DFT results

Sc3In3Ga2N8 (C2/m), C substituting for N (site 5 of 5), 1 in 24 by r²SCAN+D3(BJ)-ATM → total spin moment per cell 1 μ_B, largest on-site spin moment 0.516 μ_B
Ca₂MnI₆ (R3̄, rhombohedral) by optB88-vdW (remark: doubtful) → effective mass of electrons 3.90 m_e
MgLaNi₂Si₂ (P3̄m1, trigonal) by r²SCAN → a 4.096 Å, lattice constant c 7.001 Å, density 5.497 g cm⁻³, average nearest-neighbor distance 2.553 Å, minimum distance between any two atoms 2.401 Å
Ca₂Mn₂O₂SSe (P1, triclinic), Mn-site Fe (9-fold site), 1 of 8 replaced by GGA-PBEsol (remark: doubtful: it relaxed to a cell whose proportions differ from the given one's by over 8%) → total spin moment per cell 1 μ_B, largest on-site spin moment 3.510 μ_B
ordered Rb₂AgAsSe₀.₅S₃.₅ (P1, triclinic), two widely spaced dopants by GGA-PBEsol → theoretical widest band gap in the vicinity of the Fermi level 1.251 eV, theoretical energy gap between occupied and unoccupied states 1.251 eV
ordered PdIn₀.₅Al₀.₅ (110) surface (P4/mmm, tetragonal), 4.3-Å-thick slab by GGA-PBEsol (remark: doubtful) → D(E) averaged from about 0.2 eV below to about 0.2 eV above E_F 0.554 states/eV per atom
Ti₄Pd₄Au₃ (I4/mmm, tetragonal) by LDA → D(E) averaged from about 0.4 eV below to about 0.4 eV above E_F 0.738 states/eV per atom
Cu₃Ga₃Se₂Te₄ (Cc, monoclinic) by r²SCAN+D3(BJ) → theoretical widest band gap in the vicinity of the Fermi level 0.528 eV, theoretical energy gap between occupied and unoccupied states 0.528 eV
Hf₂Au₃ (100) surface (P4/nmm, tetragonal), 7.0-Å-thick slab by TM → D(E) averaged from about 0.2 eV below to about 0.2 eV above E_F 0.648 states/eV per atom
Ta₄MoSSe₉ (Cm, monoclinic) by r²SCAN → D(E) averaged from about 0.4 eV below to about 0.4 eV above E_F 0.518 states/eV per atom
ilmenite-type CaSnO₃, Sn-site Bi, 1 of 8 replaced by LC-ωPBE → theoretical energy gap between occupied and unoccupied states 6.015 eV, total spin moment per cell 1 μ_B, largest on-site spin moment 0.193 μ_B
Al₃PAs₂ (100) surface (I4̄m2, tetragonal), 7.9-Å-thick slab by HSE12 → theoretical smallest direct gap 2.560 eV
Mo3WSe8 (Imm2) by PBEsol+DMFT → maximum long-time d-shell magnetic moment in the paramagnetic phase 0.000 μ_B, max. instantaneous d moment 1.756 μ_B
Rb₂ZrCl₄Br₂ (101) surface (I4/m, tetragonal), 6.0-Å-thick slab by HSE → theoretical smallest direct gap 4.685 eV; vs experiment: bulk Rb2ZrCl4Br2 (alloy, Fm-3m): optical gap = 3.78 eV (optical band gap)
KSnFBr₂ (P2₁/m, monoclinic) by r²SCAN+D3(BJ) → volume 27 Å³/atom
Zr2Zn2GaAl, (11-20) film, about 8 Å thick by AM05 → vacuum work function 4.0 eV
Cs₃IrO₄ (I4/mmm, tetragonal), O-site N, 1 of 16 replaced by GGA-PBEsol → total spin moment per cell 5 μ_B, largest on-site spin moment 0.742 μ_B
KVS₂O₈ (R3̄, rhombohedral), neutral native S interstitial, 36-site supercell by GGA-PBEsol → total spin moment per cell 6 μ_B, largest on-site spin moment 1.622 μ_B
HfNb2TiO8 (Pm), F substituting for O (site 4 of 8), 1 in 16 by PBEsol+DMFT → maximum long-time d-shell magnetic moment in the paramagnetic phase 0.196 μ_B, max. instantaneous d moment 1.460 μ_B
MnPt₂Al, (110)-oriented film, slab thickness of about 12 Å by PBEsol+DMFT (remark: not the ground state) → maximum long-time d-shell magnetic moment in the paramagnetic phase 4.198 μ_B, max. instantaneous d moment 4.263 μ_B
La₆NiSn₂ (111) surface (Fm3̄m, cubic), 11.7-Å-thick slab by PET-OMat-S (machine-learned potential) → surface energy γ 0.5 J/m^2
hexagonal YInO₃ (P6₃cm, hexagonal), O-site C (site 3 of 4), 1 of 18 replaced by WC → total spin moment per cell 2 μ_B, largest on-site spin moment 1.262 μ_B
corundum-type Ti₂O₃ (R3̄c, rhombohedral), Ti-site Cd, 1 of 16 replaced by PBEsol+DMFT → maximum long-time d-shell magnetic moment in the paramagnetic phase 0.483 μ_B, max. instantaneous d moment 1.415 μ_B
Rb₂NiCl₅ (100) surface (I4mm, tetragonal), 14.1-Å-thick slab by LDA → electron affinity 6.0 eV